First-principles data

Cu$_{2}$BiSbS$_{4}$ (P2$_{1}$/m), -1.2% [010] uniaxial strain by DFT-PBE → mean atomic volume 21.8 A^3/atom
Nb2CN (Imma), +0.5% uniaxial strain along [100] by DFT-PBE → mean atomic volume 11.1 A^3/atom
ordered PbS$_{0.5}$Se$_{0.5}$ (P4/mmm), -2.4% (001) biaxial strain by DFT-PBEsol → mean atomic volume 25.8 A^3/atom
β-titanium by DFT-r2SCAN → mean atomic volume 17.2 A^3/atom [experiment: volume 17.68 Å³/atom (298 K, diffraction)]
MgZnO2 (P3m1) by RPBE → mean atomic volume 12.8 A^3/atom
HfSi$_{2}$O$_{6}$ (C2) by PET-OMAD-S (machine-learned potential) → mean atomic volume 15.5 A^3/atom
chalcopyrite-type ZGP by DFT (LDA) → mean atomic volume 19.2 A^3/atom [experiment: volume 20.05 Å³/atom (diffraction)]
TiCr$_{3}$O$_{6}$ (R3), -1% [1$\bar{1}$00] uniaxial strain by MACE-MPA-0 (machine-learned potential) → mean atomic volume 10.6 A^3/atom
MnCdTe$_{2}$ (R3m), (10$\bar{1}$1)-layered antiferromagnetic order by DFT-PBEsol → mean atomic volume 31.7 A^3/atom
rutile titania by DFT (LDA) → mean atomic volume 10.1 A^3/atom [experiment: volume 10.39 Å³/atom (diffraction)]
PdPb$_{2}$ (I4/mcm), +4.5% (001) biaxial strain by DFT-r2SCAN → mean atomic volume 24.9 A^3/atom [experiment: unstrained PdPb2 (I4/mcm): volume 22.95 Å³/atom (diffraction)]
MgZnSSe (P3m1), +1% (0001) biaxial strain by PET-OMat-S (machine-learned potential) → mean atomic volume 23.7 A^3/atom